crystal & symmetry & system & functional & remark & result & experiment \\
\hline
InCuSSe & Cc & - & PBEsol & - & mean distance from the In site to its 4 nearest neighbours 2.550 Å & - \\
K2TaNbO6 & P4/mmm & - & SevenNet-0 (machine-learned potential) & - & formation energy -2.59 eV per atom & - \\
Ga3Ge2 & P4/mbm & - & r2SCAN & doubtful & mean distance from the Ga site to its first shell of neighbours 2.849 Å & - \\
NiAs-type SnPt & - & - & WC & - & density of states within about 0.2 eV of the Fermi level 0.373 states/eV per atom; mean Fermi velocity 9.869 10⁵ m/s & - \\
ordered MoSe$_{1.5}$Te$_{0.5}$ & P3m1 & ordering with P3m1 symmetry, 24% of pairs unlike & PBE+D3(BJ) & - & lattice constant a 3.331 Å; lattice constant c 12.96 Å; density 7.416 g/cm³; mean distance to the nearest neighbour 2.562 Å & - \\
MoHfSi & Pnma & under +3.38% shear between [100] and [010] & LDA & - & density of states within about 0.4 eV of the Fermi level 0.439 states/eV per atom & - \\
GaP & F-43m & constrained to the GaAs lattice & PET-OMAD-S (machine-learned potential) & without LO-TO splitting & highest zone-center phonon 298 cm⁻¹ & unstrained GaP (F-43m): highest zone-centre phonon 364.2 cm⁻¹ (far-infrared ellipsometry) \\
Al$_{4}$AsPS$_{3}$ & P-6m2 & - & PBE & - & volume 19.7 Å³ per atom & - \\